First-principles data

compound, space group, case, functional, remark, result, measured
ScY3La12, No. 123, "Y_La^0 defect (site 3 of 5), 32-atom host supercell", DFT (r2SCAN), -, density of states within about 0.4 eV of the Fermi energy 1.433 states/eV per atom, -
double perovskite OsNiBa2O6, -, -, DFT (r2SCAN), -, density of states within about 0.4 eV of the Fermi energy 0.343 states/eV per atom; near-EF spin polarization 99.36 %; maximum local spin moment 1.742 μB, "ordered moment 2.13 μB (for Ni, 5 K, neutron powder diffraction in 45 kOe)"
Cr2Lu2CSi2, No. 69, -, OFR2, -, density of states within about 0.4 eV of the Fermi energy 0.727 states/eV per atom, -
Al6Ni4CoRh, No. 25, "v_Ni^0 defect (site 4 of 4), 24-atom host supercell", DFT (LDA), -, density of states within about 0.4 eV of the Fermi energy 0.476 states/eV per atom; maximum local spin moment 0.009 μB, -
MnHf3N, No. 63, "v_Hf^0 defect (site 1 of 2), 30-atom host supercell", optPBE-vdW, -, density of states within about 0.4 eV of the Fermi energy 0.893 states/eV per atom; near-EF spin polarization -12.56 %; total spin magnetic moment of the cell 5.314 μB; maximum local spin moment 1.786 μB, -
Zn5Pd, No. 189, -, r2SCAN+SOC, -, density of states within about 0.4 eV of the Fermi energy 0.239 states/eV per atom, -
GeSbTe3, -, "P_Sb defect in a sheet, on 1 of 8 sublattice sites", DFT-PBEsol, -, density of states within about 0.4 eV of the Fermi energy 0.454 states/eV per atom, -
RhPdZnAl, P4mm, "Fe substituting for Rh, 1 in 8", r2SCAN+SOC, -, density of states within about 0.4 eV of the Fermi energy 0.272 states/eV per atom, -
IrHfCa, No. 129, "Ti_Hf defect, on 1 of 8 sublattice sites", DFT-PBEsol, -, density of states within about 0.4 eV of the Fermi energy 0.897 states/eV per atom, -
AgIrZrSc, No. 216, "Zr_Ag^0 defect, 32-atom host supercell", r2SCAN+SOC, -, density of states within about 0.4 eV of the Fermi energy 0.738 states/eV per atom, -
Hf6NO, R-3, "C substituting for N, 1 in 4", SOGGA11, -, density of states within about 0.4 eV of the Fermi energy 0.559 states/eV per atom, -
MnIr4, I4/m, -, hybrid DFT (HSE06), not the ground state, density of states within about 0.4 eV of the Fermi energy 0.571 states/eV per atom; near-EF spin polarization 20.68 %; maximum local spin moment 4.101 μB, -
FeNi6Ge, P4/mmm, "neutral Ni vacancy (next to 4 Fe and 8 Ni), 32-atom cell", DFT (r2SCAN), -, density of states within about 0.4 eV of the Fermi energy 0.585 states/eV per atom; near-EF spin polarization -44.09 %; total spin magnetic moment of the cell 24.44 μB; maximum local spin moment 3.274 μB, -
YIrPtSi2, P4/nmm, "neutral Si vacancy (4-fold site), 40-atom cell", DFT-PBEsol, -, density of states within about 0.4 eV of the Fermi energy 0.372 states/eV per atom, -
GaTi2, No. 63, "Zr_Ti defect (next to 4 Ga and 8 Ti), on 1 of 24 sublattice sites", DFT-PBEsol, -, density of states within about 0.4 eV of the Fermi energy 1.052 states/eV per atom, -
AlPd2Nb, No. 123, -, DFT (r2SCAN), -, density of states within about 0.4 eV of the Fermi energy 0.585 states/eV per atom, -